Simulation summary

## LuCo3B2 (P6/mmm, No. 191)
SevenNet-0 (machine-learned potential) results
mean atomic volume: 10.7 Å³/atom
expt.: volume = 10.77 Å³/atom (diffraction)

## MoCoSi (P-62m, No. 189)
AM05 results
calculated bandgap energy: 0.00 eV

## 2H-AuAlO2
HISS results
min. optical phonon freq. at Γ (imag. as negative): 63.11 cm-1

## Cd4SnTe5 (R-3m, No. 166)
MACE-MPA-0 (machine-learned potential) results
bulk modulus B: 43 GPa

## Ta2NiAl3 (R-3m)
r2SCAN results
density of states within about 0.2 eV of the Fermi energy: 0.474 states/eV per atom

## AgPS (Pnma, No. 62), +2.4% biaxial strain in the (001) plane
r2SCAN results
maximum first-shell P–neighbour separation r_max: 2.418 Å
strain along the (001) plane normal: -2.450 %

## CaAgAsO4 (Cmcm)
HSE06 results
remark: without LO-TO splitting
highest Γ-point phonon frequency: 875 cm-1

## Ba2LaTaO6 (P2_1/c, No. 14)
r2SCAN+D3(BJ)-ATM results
mean clamped-ion dielectric constant: 4.311
directionally averaged long-wavelength refractive index: 2.076

## Cu2HgIn2Se5 (Cm)
SCAN results
calculated bandgap energy: 0.00 eV

## In2Al2P3Sb (R3m, No. 160), on the lattice of Ga2Al2P3Sb
HSE06 results
calculated bandgap energy: 1.09 eV

## Sc4Ir2Cu (R-3m, No. 166)
BEEF-vdW results
formation enthalpy: -0.72 eV per atom

## VP2 (C2/m, No. 12), +1.6% uniaxial strain along [001]
LDA results
density of states within about 0.2 eV of the Fermi energy: 0.194 states/eV per atom
E(ε) − E(0): 3.721 meV atom⁻¹
applied uniaxial stress (σ > 0 for tension): 5.218 GPa